Simulation summary

Task: estimate the DFT (r2SCAN) result for B-Nb2O5 [C2/c].
Answer: cell volume per atom 12.1 Å³/atom
Experimentally, Nb2O5 (C2/c) has a volume of 11.91 Å³/atom (diffraction).

Task: estimate the DFT (LDA) result for cubic YCu4Ag [No. 216].
Answer: cell volume per atom 13.8 Å³/atom

Task: estimate the DFT (r2SCAN) result for hexagonal InSn [No. 194].
Answer: cell volume per atom 29.0 Å³/atom

Q: What does r²SCAN+rVV10 give for tetragonal Ir2CuZn [No. 99] ([100] axis strained uniaxially by +1.5%)?
A: The cell volume per atom is 13.3 Å³/atom.

Task: estimate the DFT-PBEsol result for orthorhombic MoIr [No. 38].
Answer: cell volume per atom 14.6 Å³/atom
In the lab, MoIr (Pmma) shows a volume of 14.64 Å³/atom (diffraction).

Q: What does GFN1-xTB (tight binding) give for orthorhombic ordered Sn0.1Si0.5Ge0.4 [No. 44]?
A: The cell volume per atom is 23.8 Å³/atom.

Q: What does r²SCAN+rVV10 give for monoclinic ZrW2S2Se4 [No. 5]?
A: The cell volume per atom is 21.2 Å³/atom.

Task: estimate the r²SCAN+rVV10 result for tetragonal Ti4TaCu3 [No. 123].
Answer: cell volume per atom 14.9 Å³/atom

Q: What does r²SCAN+SOC give for rhombohedral Pt6SnPb5 [No. 155] ((0001) biaxial strain, ε = -1.5%)?
A: The cell volume per atom is 21.4 Å³/atom.

Q: What does DFT-PBEsol give for tetragonal MoRu2Cu [No. 123]?
A: The cell volume per atom is 13.5 Å³/atom.

Q: What does DFT-PBEsol give for monoclinic Ba3Hf3Sb5P [No. 8]?
A: The cell volume per atom is 29.6 Å³/atom.

Q: What does DFT (r2SCAN) give for tetragonal TaGeP [No. 129]?
A: The cell volume per atom is 15.9 Å³/atom.

Task: estimate the HISS result for tetragonal MnFe2Co3 [No. 123] ((110) biaxial strain, ε = +2.4%).
Answer: cell volume per atom 12.7 Å³/atom

Task: estimate the PET-OMat-S (machine-learned potential) result for monoclinic MgPb2HgTe4 [No. 6].
Answer: cell volume per atom 37.5 Å³/atom

Q: What does DFT-PBEsol give for MgHgI2 [P63/mmc]?
A: The cell volume per atom is 40.8 Å³/atom.

Q: What does PET-MAD-S 1.6 (machine-learned potential) give for tetragonal ScRuPtSn [No. 119]?
A: The cell volume per atom is 16.8 Å³/atom.

Task: estimate the r²SCAN+D3(BJ) result for monoclinic C2F6S [No. 11] (under 4 GPa pressure).
Answer: cell volume per atom 11.2 Å³/atom

Task: estimate the WC result for MoN2 [P63/mmc].
Answer: cell volume per atom 9.3 Å³/atom

Task: estimate the DFT-PBEsol result for rhombohedral ordered In0.25Al0.75P [No. 160].
Answer: cell volume per atom 21.6 Å³/atom

Task: estimate the DFT-PBEsol result for orthorhombic WIn2BiO8 [No. 65].
Answer: cell volume per atom 13.0 Å³/atom

Task: estimate the hybrid DFT (HSE06) result for In7Pb2 [P-31m].
Answer: cell volume per atom 27.8 Å³/atom

Q: What does PET-OMAD-S (machine-learned potential) give for Hf6NiGe2 [P-62m]?
A: The cell volume per atom is 18.6 Å³/atom.

Q: What does MS-PBEl give for tetragonal Pd3Al [No. 139]?
A: The cell volume per atom is 14.5 Å³/atom.

Task: estimate the MACE-MPA-0 (machine-learned potential) result for monoclinic InAl3N2As2 [No. 8].
Answer: cell volume per atom 17.4 Å³/atom

Q: What does PET-MAD-S 1.6 (machine-learned potential) give for tetragonal YScV2O8 [No. 82] ((001) biaxial strain, ε = +0.75%)?
A: The cell volume per atom is 11.2 Å³/atom.

Q: What does DFT (r2SCAN) give for orthorhombic ZnSiAs2 [No. 33]?
A: The cell volume per atom is 21.5 Å³/atom.

Q: What does hybrid DFT (HSE06) give for antiperovskite Lu3AlC [No. 221]?
A: The cell volume per atom is 21.4 Å³/atom.

Q: What does WC give for rock-salt AlN ((001) biaxial strain, ε = -0.5%)?
A: The cell volume per atom is 8.3 Å³/atom.
As measured, unstrained AlN (P63mc) has a volume of 10.43 Å³/atom (diffraction).

Q: What does DFT (r2SCAN) give for rhombohedral double perovskite Ba2BiTaO6 ((10-10) biaxial strain, ε = -1%)?
A: The cell volume per atom is 15.6 Å³/atom.

Task: estimate the SevenNet-l3i5 (machine-learned potential) result for quaternary Heusler VFeCoSi.
Answer: cell volume per atom 11.3 Å³/atom

Task: estimate the BEEF-vdW result for anatase TiO2 [I41/amd].
Answer: cell volume per atom 11.8 Å³/atom
Measurements on it find a volume of 11.35 Å³/atom (298 K, diffraction).

Q: What does DFT (r2SCAN) give for Cs2AuF [Cmcm]?
A: The cell volume per atom is 34.4 Å³/atom.